tetragonal BeSe (P4/nmm) | HSE06+D3 | lattice constant a 3.602 Å | lattice constant c 5.754 Å | density 3.915 g/cm³ | mean distance to the nearest neighbour 2.243 Å | shortest distance from Be to its first shell of neighbours 2.243 Å | longest distance from Be to its first shell of neighbours 2.243 Å; vs measured: BeSe (sphalerite, F-43m): density 4.315 g/cm³
rhombohedral In2CO (R-3m) | r2SCAN | lattice constant a 3.472 Å | lattice constant c 33.97 Å | density 7.241 g/cm³ | mean distance to the nearest neighbour 2.237 Å
rhombohedral Te2Se (R3m), under biaxial strain of -2% in the (0001) plane | r2SCAN+D3(BJ) | lattice constant a 3.982 Å | lattice constant c 19.70 Å | density 6.152 g/cm³ | mean distance to the nearest neighbour 2.880 Å | shortest distance from Te to its first shell of neighbours 2.826 Å | longest distance from Te to its first shell of neighbours 2.987 Å
tetragonal TaP (I4_1md) | r2SCAN | lattice constant a 3.322 Å | lattice constant c 11.41 Å | density 11.18 g/cm³ | mean distance to the nearest neighbour 2.525 Å | shortest distance from Ta to its first shell of neighbours 2.525 Å | longest distance from Ta to its first shell of neighbours 2.534 Å; vs measured: a = 3.319, c = 11.341 Å (NbAs type), density 11.1 g/cm³ (given as specific gravity)
B4P3N (Imm2) | r2SCAN+rVV10 | lattice constant a 6.090 Å | lattice constant b 7.365 Å | lattice constant c 5.235 Å | density 2.124 g/cm³ | mean distance to the nearest neighbour 1.638 Å | shortest distance from B to its first shell of neighbours 1.463 Å
monoclinic MgCd2BeS4 (Pm) | r2SCAN | lattice constant a 6.476 Å | lattice constant b 3.910 Å | lattice constant c 6.859 Å | density 3.695 g/cm³ | mean distance to the nearest neighbour 2.309 Å | β of the conventional cell 90.03 °
Lu2Ti2O7 (C2/m), +1.5% uniaxial strain along [001] | HSE06 | lattice constant a 6.571 Å | lattice constant b 9.210 Å | lattice constant c 5.294 Å | density 5.888 g/cm³ | mean distance to the nearest neighbour 1.891 Å | shortest distance from Lu to its first shell of neighbours 2.169 Å; vs measured: unstrained Lu2Ti2O7 (Fd-3m): density 7290 kg/m³
orthorhombic Ba4SeTe3 (Pmmm) | r2SCAN | lattice constant a 4.913 Å | lattice constant b 6.976 Å | lattice constant c 9.859 Å | density 4.969 g/cm³ | mean distance to the nearest neighbour 3.443 Å | shortest distance from Te to its first shell of neighbours 3.465 Å
hexagonal MgZnSSe (P6_3mc) | r2SCAN | lattice constant a 4.015 Å | lattice constant c 13.02 Å | density 3.669 g/cm³ | mean distance to the nearest neighbour 2.394 Å | shortest distance from S to its first shell of neighbours 2.338 Å | longest distance from S to its first shell of neighbours 2.436 Å
orthorhombic EuLaZnIn (Imm2) | PBEsol | lattice constant a 5.370 Å | lattice constant b 5.370 Å | lattice constant c 7.580 Å | density 7.157 g/cm³ | mean distance to the nearest neighbour 3.286 Å | mean distance from Eu to its 8 nearest neighbours 3.286 Å
cubic InTe (Fm-3m), under biaxial strain of +1.2% in the (111) plane | r2SCAN | lattice constant a 6.253 Å | density 6.589 g/cm³ | mean distance to the nearest neighbour 3.126 Å | shortest distance from In to its first shell of neighbours 3.126 Å | longest distance from In to its first shell of neighbours 3.126 Å | strain normal to the (111) plane -1.264 %; vs measured: unstrained InTe (Fm-3m): a = 6.154 Å; unstrained InTe (tetragonal, I4/mcm): density 6.29 g/cm³
tetragonal ReAlSi (I4mm) | PBEsol | lattice constant a 3.167 Å | lattice constant c 8.022 Å | density 9.959 g/cm³ | mean distance to the nearest neighbour 2.571 Å
orthorhombic MgYAl4 (Immm) | PBEsol | lattice constant a 4.475 Å | lattice constant b 6.448 Å | lattice constant c 8.096 Å | density 3.144 g/cm³ | mean distance to the nearest neighbour 2.777 Å; vs measured: MgYAl4 (MgZn2 type, P63/mmc): density 3.48 g/cm³ (X-ray density, X-ray diffraction)
orthorhombic InAlN2 (Pmc2_1) | r2SCAN | lattice constant a 3.294 Å | lattice constant b 5.773 Å | lattice constant c 5.374 Å | density 5.519 g/cm³ | mean distance to the nearest neighbour 1.956 Å | shortest distance from In to its first shell of neighbours 2.134 Å
gamma-P3N5, at 8 GPa | r2SCAN | lattice constant a 2.594 Å | lattice constant b 12.65 Å | lattice constant c 4.292 Å | density 3.844 g/cm³ | mean distance to the nearest neighbour 1.648 Å | shortest distance from N to its first shell of neighbours 1.567 Å; vs measured: P3N5 (Imm2): a = 2.613, b = 12.872, c = 4.4 Å (diffraction, on the paper's own axes); P3N5 (γ, Imm2) at ambient pressure: density 3.65 g/cm³
rhombohedral Sc2ZnAl3 (R-3m), under biaxial strain of -0.75% in the (0001) plane | r2SCAN | lattice constant a 5.299 Å | lattice constant c 12.85 Å | density 3.767 g/cm³ | mean distance to the nearest neighbour 2.784 Å | shortest distance from Sc to its first shell of neighbours 3.089 Å | longest distance from Sc to its first shell of neighbours 3.246 Å
hexagonal MnCuGa (P6_3/mmc), under biaxial strain of +0.8% in the (11-20) plane | r2SCAN | lattice constant a 4.182 Å | lattice constant c 5.471 Å | density 7.591 g/cm³ | mean distance to the nearest neighbour 2.514 Å | shortest distance from Cu to its first shell of neighbours 2.403 Å | longest distance from Cu to its first shell of neighbours 2.788 Å
Y2C3N6 (C2/m), -1.5% biaxial strain in the (001) plane | HSE06 | lattice constant a 14.08 Å | lattice constant b 3.735 Å | lattice constant c 5.225 Å | density 3.616 g/cm³ | mean distance to the nearest neighbour 1.419 Å | shortest distance from C to its first shell of neighbours 1.200 Å
α-SnSe, uniaxial [100] strain of -0.8% | r2SCAN+rVV10 | lattice constant a 11.48 Å | lattice constant b 4.124 Å | lattice constant c 4.592 Å | density 6.038 g/cm³ | mean distance to the nearest neighbour 2.752 Å | shortest distance from Se to its first shell of neighbours 2.752 Å; vs measured: SnSe (orthorhombic GeS-type layered (gamma phase), Pnma): a = 11.5, b = 4.15, c = 4.44 Å (ceramic, 300 K, Pnma setting, powder XRD, on the paper's own axes); unstrained SnSe (orthorhombic distorted rock salt, Pnma): density 6.18 g/cm³ (300 K)
monoclinic MoTlOCl4 (C2), under biaxial strain of +0.75% in the (100) plane | r2SCAN+rVV10 | lattice constant a 11.74 Å | lattice constant b 4.072 Å | lattice constant c 7.387 Å | density 4.587 g/cm³ | mean distance to the nearest neighbour 2.288 Å | shortest distance from O to its first shell of neighbours 1.686 Å
rhombohedral SiGe3 (R3m), under biaxial strain of -1.5% in the (0001) plane | r2SCAN | lattice constant a 3.907 Å | lattice constant c 39.06 Å | density 4.747 g/cm³ | mean distance to the nearest neighbour 2.401 Å | shortest distance from Ge to its first shell of neighbours 2.393 Å | longest distance from Ge to its first shell of neighbours 2.454 Å
rhombohedral NaBiSeTe (R3m) | r2SCAN | lattice constant a 4.337 Å | lattice constant c 21.97 Å | density 6.104 g/cm³ | mean distance to the nearest neighbour 3.033 Å
CsInF2Cl2 (P4/mmm) | HSE06 | lattice constant a 4.259 Å | lattice constant c 8.521 Å | density 3.832 g/cm³ | mean distance to the nearest neighbour 2.469 Å
ScCoIr2B2 (Cccm), -2% biaxial strain in the (010) plane | r2SCAN | lattice constant a 5.080 Å | lattice constant b 9.403 Å | lattice constant c 5.894 Å | density 12.03 g/cm³ | mean distance to the nearest neighbour 2.242 Å | shortest distance from Sc to its first shell of neighbours 2.937 Å